First-principles data

Compound; Symmetry; Case; Theory; Remark; Result; measured
tetragonal Pb₂ZnSeTe₂; I4/mmm; -; DFT-HSE06; -; theoretical lowest direct band-gap energy E_dir 1.070 eV; -
cubic MgTe (magnesium telluride); Fm-3m; uniaxial strain ∥ [001]: +1%; HSE06+BSE; -; "reflectivity R(λ = 589 nm) 30.06 %; real part of the complex refractive index at 589 nm 3.428"; -
tetragonal Ni₄Cu₃; I4/mmm; -; MACE-MPA-0 (machine-learned potential); -; ΔHf 0.01 eV/atom; -
monoclinic SbAs₃Se₆; P2₁/m; uniaxial ε_[100] = +1.6%, ε⊥ = 0; MN15; -; theoretical band-gap energy 2.33 eV; -
tetragonal AgInSb; I4mm; -; DFT-r2SCAN; -; mean atomic volume 23.8 Å3/atom; -
rhombohedral SiGe₄; R-3m; under 3 GPa pressure; mBJ; -; theoretical lowest direct band-gap energy E_dir 1.099 eV; Si0.2Ge0.8 (hexagonal (lonsdaleite, 2H) random alloy, P63/mmc): band gap 0.57 eV (nanostructure, 4 K, photoluminescence)
hexagonal ScCo₂C; P6₂22; -; DFT-r2SCAN; -; mean atomic volume 11.3 Å3/atom; -
La2YLi3O6; C2/m; -; SevenNet-l3i5 (machine-learned potential); -; softest optical mode frequency at q = 0 (negative if unstable) 84.72 cm⁻¹; -
orthorhombic MgHg₃STe₃; Amm2; -; SCAN; -; theoretical band-gap energy 0.00 eV; -
tetragonal PbCdSe₂; P4/mmm; -; DFT-r2SCAN; -; mean atomic volume 24.3 Å3/atom; -
YPd2Al; P63/mmc; -1% biaxial strain in the (0001) plane; r²SCAN+D3(BJ); -; "electronic DOS in a window of about ±0.2 eV centered on the Fermi energy 0.538 states/eV per atom; E(ε) − E(0) 2.371 meV atom⁻¹; avg. in-plane stress (+ = tension) -1.971 GPa"; -
tetragonal VMo₅Ge₂; P-4m2; -; DFT-PBEsol; -; ΔHf -0.27 eV/atom; -
Ru2NiAl2; I4mm; -2.4% uniaxial strain along [001]; DFT-r2SCAN; -; theoretical band-gap energy 0.00 eV; -
NbMoSi2C4; P3m1; P3m1 order with 20% unlike pairs; DFT-r2SCAN; -; ΔHf 0.04 eV/atom; -
tetragonal PdCuAsO; P4/nmm; -; SevenNet-l3i5 (machine-learned potential); -; mean atomic volume 17.1 Å3/atom; -
orthorhombic Sr₃SnH₂; Cmcm; -; DFT-HSE06; -; ΔHf -0.64 eV/atom; -
tetragonal Co₉ZnGa₂; P4/mmm; -1.5% (001) biaxial strain; TM; -; largest local magnetic moment (spin contribution) 1.606 Bohr magnetons; -
tetragonal Fe₃Co₃Ni; I4mm; +2.4% (110) biaxial strain; DFT-HSE06; -; theoretical band-gap energy 0.00 eV; -
rhombohedral SrLaBiZrO₆; R3; -; vdW-DF2; -; ΔHf -3.13 eV/atom; -
tetragonal NbCo₄Ge₆; I-42m; -; DFT-r2SCAN; -; mean atomic volume 14.4 Å3/atom; -
tetragonal BaAl₄; I4/mmm; -; SCAN; -; theoretical band-gap energy 0.00 eV; -
NiCuAl2; Imm2; +1% biaxial strain in the (001) plane; PET-OMat-S (machine-learned potential); -; mean atomic volume 13.1 Å3/atom; -
BaZrPd2Sb2; P-3m1; -; WC; -; electronic DOS in a window of about ±0.2 eV centered on the Fermi energy 0.496 states/eV per atom; -
rhombohedral Pb₄HgS₅; R-3m; -; DFT-r2SCAN; -; ΔHf -0.54 eV/atom; -
monoclinic strontium monoaluminate; -; -0.5% (010) biaxial strain; revM11; -; "onset of the high-absorption region (α ≥ 10/μm) 12.42 eV; reflectivity R(λ = 589 nm) 3.554 %; real part of the complex refractive index at 589 nm 1.465; extinction coefficient κ (λ = 589 nm) 0.000; real part of the complex refractive index at 193 nm 1.512; extinction coefficient κ (λ = 193 nm) 0.000"; unstrained SrAl2O4 (P21): refractive index 1.663 (at 589 nm, greatest principal value)
monoclinic Hg₂Ge₂PAs₃; Pc; -; SevenNet-l3i5 (machine-learned potential); -; ΔHf 0.04 eV/atom; -
AcLaTl2Te3Se; P1; -; DFT-r2SCAN; -; mean atomic volume 38.2 Å3/atom; -
tetragonal UPO; P4/nmm; -; PBEsol+U; doubtful; "electronic DOS in a window of about ±0.2 eV centered on the Fermi energy 0.415 states/eV per atom; spin polarisation in the vicinity of the Fermi level 43.35 %"; -
In3GaAl4SbAs7; Pm; +3.6% biaxial strain in the (100) plane, other dimensions held; DFT-r2SCAN; -; "E(ε) − E(0) 28.66 meV atom⁻¹; avg. in-plane stress (+ = tension) 4.629 GPa"; -
hexagonal MgTa₂B₆; P6/mmm; -; PET-OMat-S (machine-learned potential); -; ΔHf -0.52 eV/atom; -
orthorhombic Sr₃ZrTiRuO₉; Amm2; -; DFT-r2SCAN; -; "lattice parameter a 4.008 Å; cell parameter along the b axis 5.642 Å; c lattice constant 16.93 Å; crystal density 5.614 g/cm³; mean nearest-neighbor separation 2.117 Å"; -
rhombohedral Ag₂TiWO₆; R3; -; DFT-r2SCAN; -; mean atomic volume 12.9 Å3/atom; -